First-principles data

According to r2SCAN meta-GGA, Sb substituting for Ge in Sr2AlGeP (space group P21/m) (1 in 8) has a calculated largest gap near E_F of 0.471 eV and a calculated ε(lowest unoccupied) − ε(highest occupied) of 0.000 eV.
At the MS1 level, cadmium silicon phosphide chalcopyrite shows a ΔH_f of -0.22 eV/atom. Measurements on it find a formation enthalpy of -108.8 kJ/mol, or -0.2819 eV/atom.
At the MS1 level, a neutral Mg antisite on the Hg site in HgMgS₂ (space group R3̄m, #166) (28 atoms per supercell, pure elements as reference) (remark: doubtful: it includes the strain energy of another functional's geometry) shows a defect formation enthalpy ΔH_f of -0.94 eV.
At the HSE12 level, MnZrP (space group Pnma, #62) shows a total magnetic moment per atom of 0.95 Bohr magnetons per atom. Measurements on MnZrP (Pnma) find a net moment of 0.633 μB/atom (at 50 K, by magnetometry, on a single crystal).
According to SevenNet-0 (machine-learned potential), a neutral O vacancy in Li3SrNb4O12 (space group Im-3) (40-atom cell, from the pure elements) has a defect formation enthalpy ΔH_f of 5.58 eV.
At the HSE06 hybrid DFT level, the (110) surface of TaN (space group I41md) (17.4 Å film) shows a calculated E_g (direct) of 1.019 eV.
According to r²SCAN+D3(BJ), SbP (antimony phosphide) (space group R3m, #160) has an average volume per atom of 23.0 Å³ per atom.
At the r2SCAN meta-GGA level, Sn₂In₆Ag₃Au₅ (space group Pmm2, #25) shows a D(E) averaged from about 0.4 eV below to about 0.4 eV above E_F of 0.311 states/eV per atom.
At the DFT (PBEsol) level, the (110) surface of Ti2MoAl (space group P4/mmm) (6.8 Å film) shows a work function Φ of 4.59 eV.
According to vdW-DF-C09, AgScBaS₂Se(110) (space group Cmcm, #63) (11.5 Å slab) has a CBM depth below vacuum of 2.93 eV.
At the HSE06 hybrid DFT level, In8SeS7 (space group Pm) shows a calculated largest gap near E_F of 2.324 eV and a calculated ε(lowest unoccupied) − ε(highest occupied) of 2.324 eV.
At the r²SCAN+rVV10 level, Ti₂ZrN (space group Cmmm, #65) shows a D(E) averaged from about 0.4 eV below to about 0.4 eV above E_F of 0.547 states/eV per atom.
According to r2SCAN meta-GGA, Ni₂ZrSi₂ (space group Fmmm, #69) has an average volume per atom of 13.6 Å³ per atom. In the lab, Ni2ZrSi2 (I4/mmm) shows a volume of 13.61 Å³/atom (diffraction).
According to DFT (PBEsol), the (100) surface of In4GaP4As (space group I-4m2) (6.2 Å film) has a surface energy σ of 0.72 J/m2.
At the DFT (PBEsol) level, a (110) slab of AlNiSc₂ (~9 Å thick, outermost Al replaced by Ga) shows a work function Φ of 3.65 eV.
According to HSE06+D3, a nanosheet of NbSeSI₂ (space group P1̄, #2) (thickness 1 layer) has a calculated E_g (direct) of 2.466 eV.